Computed values

PBEsol predicts that Ge2Sn2S3Se (R3m, rhombohedral) has a shear modulus (Hill average) of 23.43 GPa, a Young's modulus (Hill average) of 60.67 GPa, an elastic constant C11 of 104.7 GPa, an elastic constant C12 of 25.03 GPa, an elastic constant C13 of 34.51 GPa and an elastic constant C33 of 58.11 GPa.
PET-OMAD-S (machine-learned potential) predicts that wurtzite indium monophosphide has a shear modulus (Hill average) of 29.91 GPa, a Young's modulus (Hill average) of 77.56 GPa, an energy relative to the zinc blende structure of 3.19 meV/atom, a Poisson's ratio (Hill average) of 0.297, a Vickers hardness (empirical estimate) of 4.516 GPa and a longitudinal speed of sound in a polycrystal of 4.662 km/s. In the lab, InP (F-43m) shows a Young's modulus of 89 GPa, a Poisson's ratio of 0.292 (isotropic average of measured elastic constants), a microindentation hardness of 4.1 GPa and a longitudinal speed of sound of 4.99 km/s. In the lab, InP (zincblende, F-43m) shows a shear modulus of 36.5 GPa (isotropic polycrystal average).
PET-OMat-S (machine-learned potential) gives Ru7Co (Fm-3m, cubic) a shear modulus (Hill average) of 164.6 GPa, a Young's modulus (Hill average) of 413.2 GPa, an elastic constant C11 of 422.4 GPa, an elastic constant C12 of 211.1 GPa, an elastic constant C44 of 221.5 GPa and a Poisson's ratio (Hill average) of 0.255.
Stillinger-Weber (force field) gives Zn2HgTe3 (C222_1, orthorhombic) a shear modulus (Hill average) of 18.28 GPa, a Young's modulus (Hill average) of 48.86 GPa, a Poisson's ratio (Hill average) of 0.337, a longitudinal speed of sound in a polycrystal of 3.359 km/s, a transverse speed of sound in a polycrystal of 1.667 km/s and an elastic Debye temperature of 179.2 K.